Simulation summary

Nb₄AlC₃ MAX phase / GGA-PBE / atomic volume: 13.0 Å³ per atom
BaC₈ [Fddd, No. 70] / PET-OMAD-S (machine-learned potential) / formation energy per atom: -0.13 eV atom⁻¹
NiPdSi₂ [P2₁, No. 4] / PET-OMat-S (machine-learned potential) / atomic volume: 13.0 Å³ per atom
AgCrSi2O6 [C2/c] / r²SCAN / maximum site-projected spin moment: 2.870 Bohr magnetons
BiSb₃Te₆, sheet, +2% biaxial strain in its plane / RPBE+D3 / average electron effective mass: 0.10 m₀
Pu2C3-type Lu2C3 [I-43d] / GGA-PBEsol / density of electronic states g(E) within roughly 0.4 eV on either side of the Fermi level: 0.314 states/eV per atom
LaScTiBiO6 [Pm], at 4 GPa / GGA-PBEsol / atomic volume: 13.6 Å³ per atom
CrMoO₆ [P4/mmm, No. 123] / PET-OMAD-S (machine-learned potential) / elastic constant C44: 69.54 GPa
LaYAl₂O₆ [P4/mmm, No. 123], at 20 GPa / GGA-PBE / computed band gap: 3.30 eV
GeSnO₃ [Pm3̄m, No. 221], on the lattice of GeTiO3 / GGA-PBEsol / average nearest-neighbor distance ⟨d_NN⟩: 2.080 Å / avg. NN distance at the Sn site (6 neighbors): 1.921 Å
α-Ti [P63/mmc] / GFN1-xTB (tight binding) / atomic volume: 18.3 Å³ per atom [experimental value: volume 17.66 Å³/atom (diffraction)]
MgCdZn₂Te₄ [Cm, No. 8] / r²SCAN / atomic volume: 31.4 Å³ per atom
MgZnO₂ [R3̄m, No. 166], +3% uniaxial strain along [0001] / MACE-MPA-0 (machine-learned potential) / strain-induced change in total energy: 7.072 meV/atom / uniaxial stress (tension positive): 7.655 GPa
hcp Al / DFT-LDA / min. optical phonon freq. at Γ (imag. as negative): 146.6 cm-1
TiNbRu2 [P4/mmm], +1% biaxial strain in the (001) plane / GGA-PBEsol / a: 4.418 Å / lattice parameter c: 3.060 Å / calculated density: 9.533 g cm⁻³ / average nearest-neighbor distance ⟨d_NN⟩: 2.687 Å / d_min(Ti–first shell): 2.687 Å / first-shell Ti bond distance (max.): 2.687 Å
ZrNb₃N₄ [R3̄m, No. 166], at 4 GPa / GGA-PBE (remark: doubtful) / density of electronic states g(E) within roughly 0.2 eV on either side of the Fermi level: 0.453 states/eV per atom
KSbO₂ [R3̄m, No. 166] / SevenNet-0 (machine-learned potential) / incompressibility: 54 GPa
WMo₃N₂ [Cm, No. 8], -4.5% biaxial strain in the (001) plane / r²SCAN / atomic volume: 11.7 Å³ per atom
TaNb₃N₄ [C2, No. 5], C2 order with 44% unlike pairs / GGA-PBE (remark: doubtful: it includes the strain energy of another functional's geometry) / configurational energy relative to the ordered C2 structure containing 50% unlike pairs: -0.752 meV/atom
Li2TaSbO6 [R3] / GGA-PBE / formation energy per atom: -2.20 eV atom⁻¹
Sn₂S₃Se [P3m1, No. 156] / PBEsol+D3(BJ) / directionally averaged hole effective mass (harmonic mean): 0.591 m₀
Hf₄Zr₂NbN₇ [C2/m, No. 12], -1.5% uniaxial strain along [001] / GGA-PBE / computed band gap: 0.00 eV
PbZnS₂ [R3̄m, No. 166] / PET-OMAD-S (machine-learned potential) / atomic volume: 20.3 Å³ per atom
Li2Ag2VO4 [Amm2] / PBE+U / maximum site-projected spin moment: 0.000 Bohr magnetons